{"formula": "CoBr2", "sg": "P-3m1", "experiment": "CoBr2 (P-3m1): band gap 3.0 eV (film, 1 layer, scanning tunnelling spectroscopy)", "xc": "DFT-r2SCAN", "calculated band gap [eV]": 1.53}
{"formula": "B1 LiF", "experiment": "band gap 13.6 eV (direct)", "xc": "DFT-HSE06", "calculated band gap [eV]": 11.67}
{"formula": "MnBe", "sg": "Pm-3m", "xc": "DFT-r2SCAN", "calculated band gap [eV]": 0.00}
{"formula": "BaLaFe₂O₅", "sg": "#123", "xc": "DFT-r2SCAN", "calculated band gap [eV]": 0.58}
{"formula": "ZnTh(BO₃)₂", "sg": "#118", "xc": "DFT-HSE06", "calculated band gap [eV]": 5.91}
{"formula": "BaLuMgO₂(BO₃)", "sg": "#100", "xc": "DFT-HSE06", "calculated band gap [eV]": 5.53}
{"formula": "ScNi₄B", "sg": "#187", "xc": "DFT-r2SCAN", "calculated band gap [eV]": 0.00}
{"formula": "BaYMgO₂(BO₃)", "sg": "#100", "xc": "DFT-HSE06", "calculated band gap [eV]": 5.60}
{"formula": "BaLaO(BO₃)", "sg": "#113", "xc": "DFT-r2SCAN", "calculated band gap [eV]": 3.15}
{"formula": "calcite-type AlBO₃", "sg": "#167", "xc": "DFT-HSE06", "calculated band gap [eV]": 7.94}
{"formula": "DyNi₄B", "sg": "#191", "xc": "DFT-r2SCAN", "remark": "4f levels left out", "calculated band gap [eV]": 0.00}
{"formula": "Ba₂MgO₂Cl₂", "sg": "#139", "xc": "DFT-HSE06", "calculated band gap [eV]": 4.79}
{"formula": "BaSrB₂O₅", "sg": "#125", "xc": "DFT-r2SCAN", "calculated band gap [eV]": 5.01}
{"formula": "BaAl(BO3)F2", "sg": "P-62c", "experiment": "optical gap 7.52 eV (UV absorption edge)", "xc": "DFT-HSE06", "calculated band gap [eV]": 8.30}
{"formula": "CsLiCl2", "sg": "P4/nmm", "xc": "DFT-r2SCAN", "calculated band gap [eV]": 5.90}
{"formula": "RbSrAs", "sg": "P4/nmm", "xc": "DFT-HSE06", "calculated band gap [eV]": 1.46}
{"formula": "Cu2Ni5O8", "sg": "Immm", "xc": "DFT-r2SCAN", "calculated band gap [eV]": 0.00}
{"formula": "SrZn(CO3)2", "sg": "P-421m", "xc": "DFT-HSE06", "calculated band gap [eV]": 5.61}
{"formula": "Sr₃MoON₃F", "sg": "#160", "xc": "DFT-r2SCAN", "calculated band gap [eV]": 2.58}